First-principles data

Q: What does r2SCAN give for ordered Ga0.75Al0.25N (Cmmm)?
A: The volume is 9.1 Å³/atom.

When HfO2 (P21/c) is measured, the volume is 11.53 Å³/atom (diffraction).
Q: What does vdW-DF2 give for hafnium oxide (C2/m)?
A: The volume is 15.3 Å³/atom.

Q: What does PBEsol give for GaAlPSb (R3m) (-0.75% (0001) biaxial strain)?
A: The volume is 24.2 Å³/atom.

Q: What does PBEsol give for niobium iron antimonide (F-43m)?
A: The volume is 17.0 Å³/atom.

Task: estimate the PET-OMat-S (machine-learned potential) result for ordered Sn0.375Ge0.375Si0.25 (P3m1) (P = 3 GPa).
Answer: volume 25.8 Å³/atom

Task: estimate the PET-MAD-S 1.6 (machine-learned potential) result for HfTiAg (I4mm).
Answer: volume 18.8 Å³/atom

Q: What does PBEsol give for ordered Ge0.75Si0.25 (C2/m) (-0.8% (100) biaxial strain)?
A: The volume is 21.9 Å³/atom.

Q: What does GFN1-xTB (tight binding) give for Cu2ClI (P3m1)?
A: The volume is 25.3 Å³/atom.

Q: What does PBE give for RuNbO4 (Cmmm)?
A: The volume is 11.4 Å³/atom.

Task: estimate the SevenNet-l3i5 (machine-learned potential) result for ordered Ge0.2Sn0.8S (I4/mmm).
Answer: volume 24.1 Å³/atom

When HFeO2 (Pnma) is measured, the volume is 8.55 Å³/atom (298 K, diffraction).
Q: What does PBE give for α-HFeO2 (collinear AFM, moments changing sign from one (010) plane to the next)?
A: The volume is 8.8 Å³/atom.

Task: estimate the PBEsol result for InGaPAs (P3m1).
Answer: volume 24.0 Å³/atom

Q: What does PET-MAD-S 1.6+D3(BJ) (machine-learned potential) give for cubic ruthenium tetroxide (-2.4% (111) biaxial strain)?
A: The volume is 14.8 Å³/atom.

Q: What does r2SCAN+D3(BJ)-ATM give for GaAl2Sb3 (P3m1)?
A: The volume is 28.9 Å³/atom.

Experiment gives unstrained TiO2 (P42/mnm) a volume of 10.40 Å³/atom (diffraction).
Task: estimate the GFN1-xTB (tight binding) result for TiO2 (Fd-3m) (-1.6% uniaxial strain along [001]).
Answer: volume 21.1 Å³/atom

In the lab, unstrained NiAs2 (Pnnm) shows a volume of 16.29 Å³/atom (diffraction).
Q: What does PET-OMat-S (machine-learned potential) give for rammelsbergite (nickel diarsenide) (under uniaxial strain of +2.4% in the [010] direction)?
A: The volume is 16.7 Å³/atom.

Task: estimate the PBE result for Cs2AuMnCl6 (P-3m1) (P = 8 GPa).
Answer: volume 23.0 Å³/atom

When HfSiO4 (I41/amd) is measured, the volume is 10.73 Å³/atom (diffraction).
Task: estimate the r2SCAN result for HfSiO4 (F-43m).
Answer: volume 22.8 Å³/atom

Q: What does MACE-MPA-0 (machine-learned potential) give for LuScTa2O8 (C2) (-3% (001) biaxial strain)?
A: The volume is 11.3 Å³/atom.

Task: estimate the PBE result for Mn3NiSb3As5 (Pm) (remark: not the ground state).
Answer: volume 17.9 Å³/atom

Q: What does rigid-ion Morse (force field) give for SrAl2TiO6 (I-42m) (remark: doubtful: it relaxed to a cell whose proportions differ from the given one's by over 8%)?
A: The volume is 10.5 Å³/atom.

In experiments on Fe (Fm-3m), the volume is 11.58 Å³/atom (diffraction).
Q: What does LDA give for iron (Fm-3m) (remark: doubtful)?
A: The volume is 9.6 Å³/atom.

Task: estimate the MACE-MPA-0 (machine-learned potential) result for Ge7C (Cm).
Answer: volume 20.2 Å³/atom

Task: estimate the PET-MAD-S 1.6 (machine-learned potential) result for Pb3MgS4 (R-3m).
Answer: volume 24.4 Å³/atom